When lanthanum vanadate (LaVO₄) (I4₁/a) (initial space group C2/c) is calculated with LDA, the V/N is 12.8 Å3/atom. As measured, LaVO4 (P21/c) has a volume of 13.91 Å³/atom (diffraction).
When ordered In₀.₂₅Al₀.₇₅Sb (I4̄2m) is calculated with PET-OMat-S+D3(BJ) (machine-learned potential), the average κ_L at 300 K is 14.65 W/(m K), the basal-plane (⊥ c) lattice thermal conductivity at T = 300 K is 15.38 W/(m K), the phonon thermal conductivity along the c-axis at 300 K is 13.19 W/(m K) and the κ_l,avg (300 K, no isotope scattering) is 14.75 W/(m K).
We ran HSE06 on Mg₃CuZn₂ (P4/mmm) and found that its DOS near E_F (about ±0.2 eV) is 0.273 states/eV per atom.
We ran r2SCAN on LiAgGa₂S₄ (I4̄2m) (biaxially strained by +1.2% in the (001) plane) (remark: without LO-TO splitting) and found that its highest-frequency Γ mode without LO–TO splitting is 392 cm-1.
When Ga2Te3 (I41md) (+0.75% biaxial strain in the (001) plane) is calculated with PBEsol (remark: doubtful), the static k value is 10.8.
We ran PBEsol on BaMgAlSn₂ (I4̄m2) and found that its V/N is 27.5 Å3/atom.
When Rb2AuCl (Cmcm) (+2.4% uniaxial strain along [010]) is calculated with PBEsol, the lowest zone-center optical phonon frequency (negative if imaginary) is 23.65 cm-1.
When InGaBAlP4 (Pm) is calculated with PBEsol, the lowest zone-center optical phonon frequency (negative if imaginary) is 57.75 cm-1.
We ran PBEsol on SrMgPdGe₂ (I4̄m2) and found that its basal-plane resistivity scaling figure of merit (ρ_0λ) is 18.13 10⁻¹⁶ Ω m², its c-axis resistivity scaling figure of merit (ρ_0λ) is 19.27 10⁻¹⁶ Ω m², its isotropic Poisson ratio (VRH) is 0.254, its v_L (polycrystal) is 4.673 km s⁻¹, its shear sound speed (polycrystalline) is 2.685 km s⁻¹ and its Debye temperature (elastic) is 325.4 K.
We ran HSE06 on MoNi₂ (P6/mmm) and found that its enthalpy of formation is 0.12 eV atom⁻¹.
We ran HSE06 on SrIrFeB₂ (I4̄m2) (remark: doubtful) and found that its V/N is 15.8 Å3/atom.
We ran PBEsol on SrPbC4N4S4 (C2) and found that its V/N is 18.4 Å3/atom.
When SrSnSO₆ (P312) is calculated with LDA (remark: doubtful: it includes the strain energy of another functional's geometry), the enthalpy of formation is -2.05 eV atom⁻¹.
When S (Cmcm) (at 6 GPa) is calculated with SCAN+rVV10, the calculated band-gap energy is 0.62 eV. When S (Fddd) at ambient pressure is measured, the band gap is 2.65 eV (298 K).
When TaTiN₂ (P6̄2m) is calculated with PBEsol, the DOS near E_F (about ±0.4 eV) is 0.586 states/eV per atom, the G_H is 203.1 GPa, the Young's modulus (Voigt–Reuss–Hill average) is 502.5 GPa, the c11 is 571.2 GPa, the c12 is 205.6 GPa and the c13 is 129.8 GPa.
We ran LDA on PdAu (R3̄m) and found that its basal-plane resistivity scaling figure of merit (ρ_0λ) is 7.967 10⁻¹⁶ Ω m² and its c-axis resistivity scaling figure of merit (ρ_0λ) is 12.87 10⁻¹⁶ Ω m².
We ran PBEsol on KHCl₂ (C2/c) and found that its compression modulus is 10 GPa.
We ran HSE06 on PdPt₂Sb₂ (R3̄m) (+1% [11̄00] uniaxial strain) and found that its calculated band-gap energy is 0.00 eV.
We ran LDA on B2 iron monosilicide (biaxially strained by -2% in the (110) plane) (remark: doubtful: the average over energy may be far from the value at the Fermi level itself, and can even change the other way) and found that its DOS near E_F (about ±0.2 eV) is 0.343 states/eV per atom.
We ran SevenNet-0 (machine-learned potential) on Ba₂BiSbO₆ (R3̄) (at the lattice parameters of Sr₂BiSbO₆) and found that its lowest zone-center optical phonon frequency (negative if imaginary) is 59.30 cm-1.
We ran HSE06 on Ti₅Cu₃ (P4/mmm) and found that its lowest zone-center optical phonon frequency (negative if imaginary) is 84.83 cm-1.
We ran DD-RSH-CAM on CsKLi₂S₂ (P4mm) (at the lattice parameters of CsKLi₂Se₂) and found that its calculated minimum direct band gap is 4.137 eV.
When K2CdSnS4 (I-42m) (at 1.5 GPa) is calculated with PBEsol (remark: without LO-TO splitting), the highest-frequency Γ mode without LO–TO splitting is 353 cm-1.
We ran PET-OMat-S (machine-learned potential) on Ni₉GaGe₂ (P3̄m1) and found that its enthalpy of formation is -0.29 eV atom⁻¹.